Simulation summary

Formula	Symmetry	System	Theory	Remark	Result	experiment
ScTiGa	P4/nmm	-	DFT-LDA	-	mean density of states in a window of roughly ±0.4 eV centred on E<sub>F</sub> 1.210 states/eV per atom; max. atomic spin moment m<sub>s</sub> 0.041 μB	-
B19 TiAu	No. 51	-	DFT (PBEsol)	-	average volume per atom 16.2 Å^3/atom	TiAu (Pm-3m): volume = 17.23 Å³/atom (diffraction)
AlB<sub>2</sub>	No. 191	-	r2SCAN meta-GGA	-	formation enthalpy -0.05 eV atom⁻¹	formation enthalpy = -16 kcal/mol, or -0.231 eV/atom (298 K)
MoWCr<sub>2</sub>Ni<sub>2</sub>	No. 44	SL with (m, n) = (1, 1)	SCAN	-	mean density of states in a window of roughly ±0.4 eV centred on E<sub>F</sub> 1.073 states/eV per atom	-
LaYNi<sub>2</sub>Au	No. 38	SL with (m, n) = (3, 3)	r2SCAN meta-GGA	-	average volume per atom 20.2 Å^3/atom	-
TaSe2	-	sheet, two layers, parallel, Se over Se	HSE06+D3(BJ)	-	mean density of states in a window of roughly ±0.2 eV centred on E<sub>F</sub> 0.472 states/eV per atom	-
ZrScCu<sub>4</sub>Ag<sub>6</sub>	No. 31	SL with (m, n) = (2, 2)	r2SCAN meta-GGA	-	formation enthalpy -0.04 eV atom⁻¹	-
Zn3Ir3Co2	Pmmn	2 + 2 superlattice	MACE-MPA-0 (machine-learned potential)	-	modulus of rigidity (Hill average) 77.21 GPa; VRH Young's modulus 203.4 GPa; Poisson's ratio ν<sub>H</sub> in the Hill approximation 0.317; v<sub>L</sub> (polycrystal) 4.564 km/s; polycrystalline transverse sound velocity 2.363 km/s; Debye temperature derived from elastic moduli 331.8 K	-
MoWAl10	P312	1 + 1 superlattice	rSCAN	-	average volume per atom 15.1 Å^3/atom	-
WCo<sub>4</sub>Pt	No. 216	-	AM05	-	net spin moment 0.61 μB per atom	-
Nb<sub>2</sub>SiB	No. 194	-	DFT (PBEsol)	-	mean density of states in a window of roughly ±0.4 eV centred on E<sub>F</sub> 0.430 states/eV per atom	-
wurtzite GaN	No. 186	-	DD-RSH-CAM	-	computed E<sub>g</sub> 3.65 eV	band gap = 3.3 eV (298 K)
SnBiTe<sub>3</sub>	No. 11	-	rSCAN	-	mean density of states in a window of roughly ±0.4 eV centred on E<sub>F</sub> 0.426 states/eV per atom	-
Pt<sub>3</sub>Cu<sub>2</sub>	No. 166	-	r2SCAN meta-GGA	-	average volume per atom 14.0 Å^3/atom	-
Ba<sub>2</sub>AgIrS<sub>4</sub>	No. 12	SL with (m, n) = (1, 1)	HSE12+SOC	doubtful	computed E<sub>g</sub> 0.61 eV	-
CaMnAsH	No. 129	-	PBEsol+DMFT	-	long-time d-shell moment in the paramagnet (maximum over sites) 2.234 μB; largest instantaneous d-shell magnetic moment 2.805 μB	-